First-principles data

Cs2SnI6 (Fm-3m) was studied in DFT (r2SCAN), where its Voigt–Reuss–Hill shear modulus equals 5.43 GPa, its isotropic Young's modulus in the Voigt–Reuss–Hill (VRH) scheme equals 13.82 GPa, its elastic modulus C11 equals 14.71 GPa, its elastic modulus C12 equals 7.75 GPa and its elastic modulus C44 equals 7.32 GPa.
Al₂TaNbO₈ (aluminum tantalum niobium oxide) (No. 44) was studied in PET-OMat-S (machine-learned potential), where its Voigt–Reuss–Hill shear modulus equals 87.05 GPa, its isotropic Young's modulus in the Voigt–Reuss–Hill (VRH) scheme equals 228.8 GPa, its Poisson's ratio (Voigt–Reuss–Hill average) equals 0.315, its isotropic aggregate VP equals 7.371 km s⁻¹, its speed of sound (shear waves, polycrystal) equals 3.834 km s⁻¹ and its ΘD (elastic) equals 580.6 K.
In₃Ga₄AlAs₈ (indium gallium aluminum arsenide) (No. 6) was studied in PET-OMat-S (machine-learned potential), where its Voigt–Reuss–Hill shear modulus equals 32.10 GPa, its isotropic Young's modulus in the Voigt–Reuss–Hill (VRH) scheme equals 80.61 GPa, its Poisson's ratio (Voigt–Reuss–Hill average) equals 0.256, its theoretical Vickers hardness (Hv, empirical model) equals 4.848 GPa, its isotropic aggregate VP equals 4.416 km s⁻¹ and its speed of sound (shear waves, polycrystal) equals 2.531 km s⁻¹.
Within DFT (PBEsol), hexagonal InGaO3 (P63/mmc) is found to have a Voigt–Reuss–Hill shear modulus of 76.24 GPa, an isotropic Young's modulus in the Voigt–Reuss–Hill (VRH) scheme of 201.2 GPa, an elastic modulus C11 of 278.9 GPa, an elastic modulus C12 of 152.6 GPa and an elastic modulus C13 of 133.6 GPa.
Within MACE-MPA-0 (machine-learned potential), PbSi6C4Ge3 (R3m) (remark: doubtful: it relaxed to a cell whose proportions differ from the given one's by over 8%) is found to have a Voigt–Reuss–Hill shear modulus of 29.06 GPa, an isotropic Young's modulus in the Voigt–Reuss–Hill (VRH) scheme of 77.61 GPa, an elastic modulus C11 of 177.8 GPa, an elastic modulus C12 of 62.48 GPa, an elastic modulus C13 of 55.20 GPa and an elastic modulus C33 of 75.82 GPa.
TiWCo₂ intermetallic (No. 123) was studied in PET-OMat-S (machine-learned potential), where its Voigt–Reuss–Hill shear modulus equals 56.12 GPa, its isotropic Young's modulus in the Voigt–Reuss–Hill (VRH) scheme equals 154.7 GPa, its elastic modulus C11 equals 342.8 GPa, its elastic modulus C12 equals 111.4 GPa, its elastic modulus C13 equals 187.9 GPa and its elastic modulus C33 equals 252.3 GPa.
Within GFN1-xTB (tight binding), B4NP3 (R3m) is found to have a Voigt–Reuss–Hill shear modulus of 133.0 GPa, an isotropic Young's modulus in the Voigt–Reuss–Hill (VRH) scheme of 324.2 GPa, an elastic modulus C11 of 353.9 GPa, an elastic modulus C12 of 118.6 GPa, an elastic modulus C13 of 83.47 GPa and an elastic modulus C33 of 456.1 GPa.
Within GFN1-xTB (tight binding), GeSi₇Sn₂ (No. 44) is found to have a Voigt–Reuss–Hill shear modulus of 33.97 GPa, an isotropic Young's modulus in the Voigt–Reuss–Hill (VRH) scheme of 88.96 GPa, a Poisson's ratio (Voigt–Reuss–Hill average) of 0.309, a theoretical Vickers hardness (Hv, empirical model) of 5.129 GPa, an isotropic aggregate VP of 5.921 km s⁻¹ and a speed of sound (shear waves, polycrystal) of 3.110 km s⁻¹.
Within MACE-MPA-0 (machine-learned potential), CNa₆S (No. 187) is found to have a Voigt–Reuss–Hill shear modulus of 5.12 GPa, an isotropic Young's modulus in the Voigt–Reuss–Hill (VRH) scheme of 14.17 GPa, an elastic modulus C11 of 32.36 GPa, an elastic modulus C12 of 28.65 GPa, an elastic modulus C13 of 10.68 GPa and an elastic modulus C33 of 26.14 GPa.
Ge₂SSeTi₂ (No. 99) was studied in PET-OMAD-S (machine-learned potential), where its Voigt–Reuss–Hill shear modulus equals 70.24 GPa, its isotropic Young's modulus in the Voigt–Reuss–Hill (VRH) scheme equals 175.5 GPa, its elastic modulus C11 equals 201.5 GPa, its elastic modulus C12 equals 93.92 GPa, its elastic modulus C13 equals 64.44 GPa and its elastic modulus C33 equals 202.2 GPa.
Within rigid-ion Morse (force field), Ba₂CaTi₃O₉ (barium calcium titanium oxide) (No. 164) is found to have a Voigt–Reuss–Hill shear modulus of 89.50 GPa, an isotropic Young's modulus in the Voigt–Reuss–Hill (VRH) scheme of 227.7 GPa, an elastic modulus C11 of 313.5 GPa, an elastic modulus C12 of 105.7 GPa, an elastic modulus C13 of 81.73 GPa and an elastic modulus C33 of 331.8 GPa.
NaLiS (P63/mmc) was studied in DFT (r2SCAN), where its Voigt–Reuss–Hill shear modulus equals 24.68 GPa, its isotropic Young's modulus in the Voigt–Reuss–Hill (VRH) scheme equals 59.78 GPa, its elastic modulus C11 equals 88.55 GPa, its elastic modulus C12 equals 28.83 GPa and its elastic modulus C13 equals 19.48 GPa.
Within BLYP, AlAsIn₂P₂ (No. 156) is found to have a Voigt–Reuss–Hill shear modulus of 32.20 GPa, an isotropic Young's modulus in the Voigt–Reuss–Hill (VRH) scheme of 80.19 GPa, an elastic modulus C11 of 99.99 GPa, an elastic modulus C12 of 30.84 GPa and an elastic modulus C13 of 24.82 GPa.
Within PET-OMat-S (machine-learned potential), ZrCr₃N₄ (zirconium chromium nitride) (No. 65) is found to have a Voigt–Reuss–Hill shear modulus of 132.5 GPa, an isotropic Young's modulus in the Voigt–Reuss–Hill (VRH) scheme of 328.3 GPa, a Poisson's ratio (Voigt–Reuss–Hill average) of 0.239, an isotropic aggregate VP of 7.760 km s⁻¹, a speed of sound (shear waves, polycrystal) of 4.544 km s⁻¹ and a ΘD (elastic) of 700.7 K.
Within rSCAN, zinc-blende GaSb (F-43m) is found to have a Voigt–Reuss–Hill shear modulus of 36.84 GPa, an isotropic Young's modulus in the Voigt–Reuss–Hill (VRH) scheme of 88.55 GPa, an elastic modulus C11 of 79.32 GPa, an elastic modulus C12 of 34.57 GPa and an elastic modulus C44 of 51.47 GPa. Experimentally, it has a shear modulus of 34.2 GPa (isotropic average of measured elastic constants), a Young's modulus of 88 GPa (zincblende, isotropic polycrystal average), a C11 of 88.39 GPa (single crystal, 298 K), a C12 of 40.2 GPa and a C44 of 43.3 GPa (single crystal, 298 K, adiabatic).
Within PET-OMat-S (machine-learned potential), Cl₂Cu₆STe (No. 5) is found to have a Voigt–Reuss–Hill shear modulus of 14.77 GPa, an isotropic Young's modulus in the Voigt–Reuss–Hill (VRH) scheme of 41.11 GPa, a Poisson's ratio (Voigt–Reuss–Hill average) of 0.392, an isotropic aggregate VP of 3.882 km s⁻¹, a speed of sound (shear waves, polycrystal) of 1.637 km s⁻¹ and a ΘD (elastic) of 208.6 K.